First-principles data

According to r²SCAN, Y2GeSiO7 (space group Cm, monoclinic) (remark: doubtful) has a mh* (harmonic average over directions) of 3.073 m₀. Experimentally, YSe (Fm-3m) has a volume of 23.76 Å³/atom (diffraction). According to PBEsol, rock-salt YSe (space group Fm-3m, cubic) has a V/N of 23.0 Å3/atom. According to HSE06, Sn2GeSe3 (space group P-3m1) (-2.25% biaxial strain in the (0001) plane, other dimensions held) (remark: doubtful: the step to a band edge, which was taken from another method's bands, may not hold here) has a theoretical bandgap of 0.00 eV. According to PBEsol, Na3As-type Li3P (+1% equibiaxial strain in (0001)) has a min. optical phonon freq. at Γ (imag. as negative) of 124.8 cm⁻¹. At the MACE-MPA-0 (machine-learned potential) level, TiSiC2 (space group P3m1, trigonal) shows a G_VRH of 73.25 GPa, a VRH-averaged elastic modulus E of 193.0 GPa, a C11 of 312.0 GPa, a C12 of 134.3 GPa, a C13 of 102.3 GPa and a C33 of 288.0 GPa. In experiments on CdTe (F-43m), the Debye temperature is 162 K. In experiments on CdTe (zincblende, F-43m), the Poisson's ratio is 0.41, the longitudinal speed of sound is 3.35 km/s and the transverse speed of sound is 1.7 km/s (300 K). According to Stillinger-Weber (force field), wurtzite CdTe (space group P6_3mc, hexagonal) has a C44 of 18.19 GPa, a νH of 0.297, a vL (polycrystal) of 3.435 km s⁻¹, a transverse wave speed cT in a polycrystalline solid of 1.844 km s⁻¹ and a θD from the mean sound velocity of 189.3 K. According to revPBE, Sc2InN3 (space group P-3m1) has a theoretical bandgap of 1.08 eV. At the MS2 level, Co3Fe (space group Pm-3m, cubic) (remark: doubtful: it includes the strain energy of another functional's geometry) shows a formation energy per atom of -0.10 eV/atom. At the PBEsol level, hexagonal InGaO3 (space group P63/mmc) (+3% uniaxial strain along [0001], other dimensions held) (remark: without LO-TO splitting) shows an ω_max(Γ) of 599 cm⁻¹. According to PBE, Sr2ZrRuO6 (space group C2/m, monoclinic) has a mean density of states in a window of roughly ±0.2 eV centred on EF of 0.278 states/eV per atom, a spin polarisation near the Fermi level of -99.01 % and a largest local spin magnetic moment μ_spin of 1.409 Bohr magnetons. According to HSE06@PBE, Tl3AsS3 (space group R3m, rhombohedral) (+2% biaxial strain parallel to (11-20), zero out-of-plane strain) has a theoretical bandgap of 1.50 eV. According to PBEsol, TaWNi6 (space group P-6m2, hexagonal) has a theoretical bandgap of 0.00 eV.